H2FeO2 (P-3m1): calculated and measured properties

Lattice constant a: experiment: 3.24 Å (brucite type); 3.258 Å (hexagonal); 3.25 Å (CdI2 type (C6)); 3.26 Å | calculated: r2SCAN+rVV10 3.232 Å; rVV10 3.24 Å; rev-vdW-DF2 3.167 Å
Formation energy: experiment: -569 kJ/mol, or -1.179 eV/atom (formation enthalpy, 298.15 K, precipitated) | calculated: rev-vdW-DF2 -0.968 eV/atom; DFT-PBE -0.89 eV/atom; r2SCAN+U+rVV10 -1.253 eV/atom; DFT-r2SCAN -1.115 eV/atom; r2SCAN+rVV10 -1.143 eV/atom; HSE06+D3 -1.309 eV/atom
Cohesive energy: experiment: 1918.9 kJ/mol, or 3.9776 eV per atom (298.15 K, atomisation enthalpy at 298 K) | calculated: r2SCAN+rVV10 4.2 eV/atom; DFT-r2SCAN 4.12 eV/atom; DFT-PBE 4.03 eV/atom
Density: experiment: 3.4 g/cm³ (C6 type) | calculated: HSE06+D3 3.67 g/cm³; DFT-r2SCAN 3.6 g/cm³; r2SCAN+U+rVV10 3.62 g/cm³; r2SCAN+rVV10 3.69 g/cm³; DFT-PBE 3.46 g/cm³; rev-vdW-DF2 3.72 g/cm³; rVV10 3.579 g/cm³
Lattice constant c: experiment: 4.601 Å (300 K, neutron powder diffraction); 4.605 Å (hexagonal); 4.596 Å (hexagonal); 4.6 Å | calculated: rVV10 4.586 Å; r2SCAN+rVV10 4.437 Å; rev-vdW-DF2 4.619 Å
Highest zone-center phonon (calculated without LO-TO splitting): experiment: 3624 cm⁻¹ (powder, 295 K, infrared absorption) | calculated: rev-vdW-DF2 3599 cm⁻¹